{"compound": "CaCo2HfO6", "space_group": "R32", "method": "MACE-MPA-0 (machine-learned potential)", "V/N [A^3/atom]": 10.3}
{"compound": "LuBaNa3Se4", "space_group": "#215", "system": "+1% strain applied along the [001] axis", "method": "PET-MAD-S 1.6 (machine-learned potential)", "V/N [A^3/atom]": 33.1}
{"compound": "Ga3AlN4", "space_group": "P3m1", "system": "-0.75% uniaxial strain along [0001]", "method": "PET-OMAD-S+D3(BJ) (machine-learned potential)", "V/N [A^3/atom]": 10.9}
{"compound": "Bi5SbSe6", "space_group": "#156", "method": "DFT-LDA", "V/N [A^3/atom]": 28.0}
{"compound": "Fe8GdTmB2", "space_group": "#191", "method": "PBE+U", "V/N [A^3/atom]": 13.0}
{"compound": "FeMn2ReO6", "space_group": "P21/c", "method": "PBE+U", "V/N [A^3/atom]": 11.2}
{"compound": "SnO2", "space_group": "Fd-3m", "method": "r2SCAN meta-GGA", "V/N [A^3/atom]": 28.8, "experimental value": "SnO2 (P42/mnm): volume = 11.92 Å³/atom (diffraction)"}
{"compound": "Ni5Pd2", "space_group": "#166", "system": "FM state", "method": "DFT (PBEsol)", "V/N [A^3/atom]": 11.8}